Cs2Cd2OSe2 [C2/m], (010) face, film thickness 6.5 Å
functional: HSE
theoretical band gap: 2.54 eV

Sr2Pt2InSn3 [Cm], (010) face, film thickness 8.9 Å
functional: GGA-PBEsol
work function: 3.79 eV

D024 TiPt3 [P6_3/mmc], (0001) face, film thickness 6.7 Å
functional: r²SCAN
work function: 5.23 eV
observed: TiPt3 (Pm-3m): work function 5.02 eV (single crystal, (111) face, ultraviolet photoelectron spectroscopy)

FeGe2 [I4/mcm], Sc_Ge, site fraction 1/16
functional: PET-OMat-S (machine-learned potential)
substitution energy: -1.21 eV

Hf12ZrAl3 [P4/mmm], neutral C interstitial, 32-atom cell
functional: r²SCAN
density of states within about 0.4 eV of the Fermi level: 0.876 states/eV per atom

KHg2AlS4 [I222], neutral Hg_Al, 32-atom supercell
functional: PBEsol+D3(BJ)
remark: doubtful: the moment doesn't fit the electron count, so bands are partly filled on this k-mesh
net spin moment of the cell: 0.818 μB
largest spin moment on one atom: 0.134 μB

brucite-type H2CoO2, two-dimensional crystal, thickness of 2 layers
functional: rMGGAC
net moment: 0.60 μB/atom

Mg2CuInSe4 [Cm], neutral In vacancy, 32-atom cell
functional: GGA-PBEsol
remark: doubtful: the moment doesn't fit the electron count, so bands are partly filled on this k-mesh
net spin moment of the cell: 0.722 μB
largest spin moment on one atom: 0.089 μB

Hg3SSe2 [Cc]
functional: PET-OMAD-S (machine-learned potential)
bulk modulus: 52 GPa

ScHfN2 [P6_3/mmc]
functional: r²SCAN
lattice constant a: 3.173 Å
lattice constant c: 10.61 Å

V2GaC [R3m]
functional: GGA-PBEsol
lowest optical phonon at the zone centre (negative if imaginary): 123.8 cm⁻¹

Ni5Pt3Pd6Al2 [C2]
functional: GGA-PBEsol
spin polarisation near the Fermi level: -27.45 %
largest spin moment on one atom: 0.665 μB

BaMgS2 [Pnma], (100) surface, 14.3 Å film
functional: EV93
theoretical band gap: 1.58 eV

AgBC4N4 [P-43m], Al_N, site fraction 1/16
functional: HSE
substitution energy: 4.05 eV

HfFe4Ge2 [P4_2/mnm], neutral V_Fe, supercell size: 28 atoms, reference: pure elements
functional: r²SCAN+rVV10
remark: doubtful: it includes the strain energy of another functional's geometry
defect formation energy: 0.75 eV

In3B2PAs4 [Imm2], (100) surface, 7.6 Å film
functional: HISS
remark: doubtful: it includes the strain energy of another functional's geometry
surface energy: 0.47 J/m2

MgMnSe2O8 [I-4m2], neutral Mg-on-Se antisite (site 2 of 2), 36-atom cell
functional: HSE
remark: doubtful
theoretical widest gap near the Fermi level: 1.964 eV

TaMoN [Cm]
functional: r²SCAN+D3(BJ)
energy of formation: -0.59 eV/atom

BaSrPdAl [R3m]
functional: PET-OMat-S (machine-learned potential)
lowest optical phonon at the zone centre (negative if imaginary): 48.72 cm⁻¹

In2AlAs3 [P6_3mc], (10-10) face, film thickness 10.9 Å
functional: HISS
theoretical smallest direct gap: 1.737 eV

MoVS3Te [P3m1], Cr_Mo (3-fold site), site fraction 1/6
functional: SOGGA
density of states within about 0.4 eV of the Fermi level: 0.366 states/eV per atom
spin polarisation near the Fermi level: -28.27 %
net spin moment of the cell: 4.619 μB
largest spin moment on one atom: 0.787 μB

Hf4RhPd [Cmmm], (100) face, film thickness 9.2 Å
functional: r²SCAN
work function: 3.97 eV

Ba2SrMnS6 [Fm-3m]
functional: GGA-PBEsol
density: 4.062 g/cm³
mean distance to the nearest neighbour: 2.561 Å
lattice constant a: 9.989 Å
mean distance from S to its nearest neighbour: 2.257 Å

Co4Ni5Cu [Cm]
functional: HSE
theoretical band gap: 0.00 eV

Mo6PtAl [P-4m2]
functional: OFR2
density of states within about 0.4 eV of the Fermi level: 0.765 states/eV per atom

W2Co3Ni3 [R32]
functional: WC
density of states within about 0.2 eV of the Fermi level: 0.745 states/eV per atom

AgZn2Ga [P4/mmm]
functional: r²SCAN+D4+SOC
energy of formation: 0.03 eV/atom

CoB2SnO6 [R-3]
functional: GGA-PBEsol
largest spin moment on one atom: 2.578 μB

In3NP2 [Imm2], Si_P, site fraction 1/10
functional: r²SCAN
substitution energy: 2.02 eV

Y4P4TeSe3 [Cm]
functional: PET-MAD-S 1.6 (machine-learned potential)
volume: 22.3 Å³/atom

V4Rh5, slab cut parallel to the (100) plane, approx. thickness: 8 Å, orientation: {110} (parent cubic basis), substitution: Ir for outermost Rh
functional: HSE
theoretical band gap: 0.00 eV

HfSi, slab cut parallel to the (001) plane, approx. thickness 8 Å, Zr instead of the outermost Hf
functional: GGA-PBEsol
theoretical band gap: 0.00 eV